Compound & Space group & System & Functional & Remark & B_0 [GPa] & observed \\
\hline
Be4Si2O7(OH)2 & Cmc21 & - & r2SCAN, Reuss's bound, as under hydrostatic pressure & - & 72 & bulk modulus 70 GPa (bertrandite, single crystal, isothermal, static compression) \\
layered CoLiO2 & - & cell and ions relaxed in r2SCAN+U & RPA & Reuss's bound; only a stand-in for this quantity & 149 & bulk modulus 149 GPa \\
LiF & Fm-3m & - & r2SCAN, Reuss's bound at 300 K & - & 66 & bulk modulus 67.1 GPa (rocksalt, 293 K) \\
Mg2Pb & Fm-3m & - & HSE06+D3 & - & 48 & bulk modulus 38.6 GPa (Voigt average from measured stiffnesses) \\
rhombohedral Sb & R-3m & - & BEEF-vdW, Reuss's bound, as under hydrostatic pressure & - & 18 & bulk modulus 40.43 GPa (298 K, isothermal) \\
W5B21 & P63/m & - & r2SCAN0 & - & 310 & - \\
Lu2O3 & Ia-3 & - & DFT (PBE) & - & 148 & bulk modulus 161 GPa (powder, sonic resonance) \\
PbCrO4 & P21/c & - & DFT (PBEsol) & - & 46 & bulk modulus 57 GPa (powder, 295 K, X-ray diffraction in a diamond cell) \\
Ca2N & R-3m & - & r2SCAN+D3 & - & 38 & bulk modulus 48.9 GPa (powder, synchrotron XRD in a diamond anvil cell without pressure medium) \\
pyrite CoS2 & - & - & DFT-LDA & - & 165 & bulk modulus 94 GPa (X-ray diffraction in a diamond anvil cell) \\
K2MgC2O6 & R-3m & - & PET-OMAD, Reuss's bound at 300 K, on a structure that the potential relaxed and DFT didn't & - & 39 & bulk modulus 57 GPa (single crystal, synchrotron single-crystal XRD in a diamond-anvil cell) \\
AlTa4C3 & P63/mmc & - & PBE0 & - & 260 & bulk modulus 261 GPa (powder, anvil cell compression) \\
YAG (Al5Y3O12) & Ia-3d & - & rev-vdW-DF2 & - & 177 & bulk modulus 186 GPa (garnet) \\
Ru4LaP12 & Im-3 & - & LAK & - & 156 & bulk modulus 172 GPa (filled skutterudite) \\
VHoO4 & I41/amd & - & revTPSS & - & 137 & bulk modulus 143 GPa (powder, high-pressure X-ray diffraction in argon) \\
CrOCl & Pmmn & - & DFT (r2SCAN) & - & 37 & bulk modulus 29 GPa (orthorhombic FeOCl-type layered ambient phase, single crystal, single-crystal x-ray diffraction in diamond anvil cell) \\